First-principles data

Calculations on Al4 Co4 Ta1 Ti3 [Pmm2] (+0.5% biaxial strain parallel to (001)) with DFT-r2SCAN yield a density of electronic states g(E) within roughly 0.4 eV on either side of the Fermi level of 0.934 states/eV per atom, an elastic strain energy of 0.474 meV atom⁻¹ and a half-trace of the in-plane stress tensor (compression negative) of 1.002 GPa.
With DFT-PBEsol, we obtain for Au1 Cu1 Ni2 Sn4 [P-3m1] a density of electronic states g(E) within roughly 0.4 eV on either side of the Fermi level of 0.418 states/eV per atom.
Calculations on Sc5BSn3 [P63/mcm] with DFT-r2SCAN yield a density of electronic states g(E) within roughly 0.4 eV on either side of the Fermi level of 0.703 states/eV per atom.
With WC, we obtain for Pd2AuTe6 [P-31m] (P-31m order with 67% unlike pairs) a density of electronic states g(E) within roughly 0.4 eV on either side of the Fermi level of 0.515 states/eV per atom.
Calculations on S8 Ta1 V2 W1 [P3m1] with DFT-r2SCAN yield a density of electronic states g(E) within roughly 0.4 eV on either side of the Fermi level of 0.268 states/eV per atom, a spin polarisation near the Fermi level of -32.05 % and a maximum local spin moment of 0.979 Bohr magnetons.
With DFT-PBEsol, we obtain for C1 N4 O1 Zr6 [C2] ((001) plane strained biaxially by +3%, remaining dimensions unchanged) a density of electronic states g(E) within roughly 0.4 eV on either side of the Fermi level of 0.322 states/eV per atom, an elastic strain energy of 36.29 meV atom⁻¹ and a half-trace of the in-plane stress tensor (compression negative) of 15.14 GPa.
Calculations on Fe1 Pd5 Sb1 [P4/mmm] with HSEsol yield a density of electronic states g(E) within roughly 0.4 eV on either side of the Fermi level of 0.197 states/eV per atom and a maximum local spin moment of 3.936 Bohr magnetons.
With TASK, we obtain for Cu1 Fe1 Ni2 Pt1 [Cm] (ordered, space group R3m, 20% unlike pairs) a density of electronic states g(E) within roughly 0.4 eV on either side of the Fermi level of 0.883 states/eV per atom, a spin polarisation near the Fermi level of -68.65 % and a maximum local spin moment of 3.103 Bohr magnetons.
With DFT-PBEsol, we obtain for Pt7 V5 [C2/m] a density of electronic states g(E) within roughly 0.4 eV on either side of the Fermi level of 0.880 states/eV per atom.
With DFT-r2SCAN, we obtain for S6 Ta3 Y2 [R32] a density of electronic states g(E) within roughly 0.4 eV on either side of the Fermi level of 0.587 states/eV per atom.
With DFT-r2SCAN, we obtain for Al1 Fe2 Zn1 [I4/mmm] (spin polarisation off) a density of electronic states g(E) within roughly 0.4 eV on either side of the Fermi level of 1.420 states/eV per atom and a ΔE relative to the FM-initialized calculation of 869.0 meV per Fe atom.
With DFT-HSE06, we obtain for As6 La5 Sc1 [C2/m] a density of electronic states g(E) within roughly 0.4 eV on either side of the Fermi level of 0.065 states/eV per atom.
With DFT-r2SCAN, we obtain for Sc1 Te4 Y1 [C2/m] a density of electronic states g(E) within roughly 0.4 eV on either side of the Fermi level of 0.343 states/eV per atom and an energy per atom referenced to the C2/c atomic arrangement of -0.305 meV atom⁻¹.
Calculations on Ir1 O3 [R-3c] with DFT (LDA) yield a density of electronic states g(E) within roughly 0.4 eV on either side of the Fermi level of 0.562 states/eV per atom.
Calculations on Al9 Ni1 Ru2 Ti4 [P4mm] with BEEF-vdW yield a density of electronic states g(E) within roughly 0.4 eV on either side of the Fermi level of 0.723 states/eV per atom.
Calculations on Mo4 S4 Se6 V1 [P3m1] with r²SCAN+rVV10 yield a density of electronic states g(E) within roughly 0.4 eV on either side of the Fermi level of 0.519 states/eV per atom, a spin polarisation near the Fermi level of 20.10 % and a maximum local spin moment of 1.249 Bohr magnetons.
Calculations on Co3 Fe1 In4 Ti8 [P1] (under 12 GPa pressure) with DFT-r2SCAN yield a density of electronic states g(E) within roughly 0.4 eV on either side of the Fermi level of 0.812 states/eV per atom.
Calculations on Hf3 Nb2 Se9 Te1 [P3m1] (with the lattice vectors of Hf3V2Se9Te) with DFT-HSE06 yield a density of electronic states g(E) within roughly 0.4 eV on either side of the Fermi level of 0.276 states/eV per atom.
With OFR2, we obtain for VCoGe [Pnma] a density of electronic states g(E) within roughly 0.4 eV on either side of the Fermi level of 0.853 states/eV per atom.
Calculations on Hg3 Se5 Te1 Zn3 [C2/m] (with the lattice vectors of Zn3Sn3Se5Te) with DFT-PBEsol yield a density of electronic states g(E) within roughly 0.4 eV on either side of the Fermi level of 0.317 states/eV per atom.
With HSE12s, we obtain for Au1 Cd2 In2 Rh1 [P4/mmm] a density of electronic states g(E) within roughly 0.4 eV on either side of the Fermi level of 0.398 states/eV per atom.
Calculations on Au4 V1 [C2/m] (+3% biaxial strain parallel to (100)) with r²SCAN-L yield a density of electronic states g(E) within roughly 0.4 eV on either side of the Fermi level of 0.627 states/eV per atom and a maximum local spin moment of 2.266 Bohr magnetons. Measurements on unstrained Au4 V1 (I4/m) find an ordered moment of 1 μB (for V, pulsed-field magnetization).
With DFT-HSE06, we obtain for Ag3 Sc3 Te8 V1 [R-3m] a density of electronic states g(E) within roughly 0.4 eV on either side of the Fermi level of 0.230 states/eV per atom, a spin polarisation near the Fermi level of 9.90 % and a maximum local spin moment of 2.073 Bohr magnetons.
Calculations on V10MnCuSi4 [I-42m] with DFT-r2SCAN yield a density of electronic states g(E) within roughly 0.4 eV on either side of the Fermi level of 0.682 states/eV per atom.
Calculations on Ce2NOCl [P2/m] with DFT-PBEsol yield a density of electronic states g(E) within roughly 0.4 eV on either side of the Fermi level of 2.408 states/eV per atom, a spin polarisation near the Fermi level of 72.80 %, a maximum local spin moment of 0.769 Bohr magnetons and an energy per atom referenced to the P3m1-ordered phase with 100% unlike pairs of 0.001 meV atom⁻¹.
Calculations on Co6 Hf1 Si6 Ti1 Zr1 [Fmm2] with TM yield a density of electronic states g(E) within roughly 0.4 eV on either side of the Fermi level of 0.548 states/eV per atom.
Calculations on As2 Bi6 Ge3 Sb1 [C2/m] (with the lattice vectors of Sn3Bi6SbAs2) with DFT-r2SCAN yield a density of electronic states g(E) within roughly 0.4 eV on either side of the Fermi level of 0.554 states/eV per atom.
With DFT-r2SCAN, we obtain for BaSrCo4P8 [P4/mmm] (+1% biaxial strain in the (001) plane) a density of electronic states g(E) within roughly 0.4 eV on either side of the Fermi level of 0.542 states/eV per atom and a half-trace of the in-plane stress tensor (compression negative) of 2.144 GPa.
With DFT-PBEsol, we obtain for Fe3CoNi8 [C2/m] a density of electronic states g(E) within roughly 0.4 eV on either side of the Fermi level of 0.845 states/eV per atom, a spin polarisation near the Fermi level of -55.37 % and a maximum local spin moment of 2.790 Bohr magnetons.
With r²SCAN+rVV10, we obtain for Se1 Ta3 Te7 W1 [R3m] a density of electronic states g(E) within roughly 0.4 eV on either side of the Fermi level of 0.527 states/eV per atom.
Calculations on Ga3 Pt5 [Pbam] (-3% strain applied along the [001] axis) with DFT-PBEsol yield a density of electronic states g(E) within roughly 0.4 eV on either side of the Fermi level of 0.285 states/eV per atom, an elastic strain energy of 5.329 meV atom⁻¹ and a tension-positive uniaxial stress of -3.710 GPa.
Calculations on Be5 Fe1 [F-43m] (spins antiparallel between neighbouring (111) planes) with DFT-PBEsol yield a density of electronic states g(E) within roughly 0.4 eV on either side of the Fermi level of 0.619 states/eV per atom, a maximum local spin moment of 1.150 Bohr magnetons and a ΔE relative to the FM-initialized calculation of 41.68 meV per Fe atom.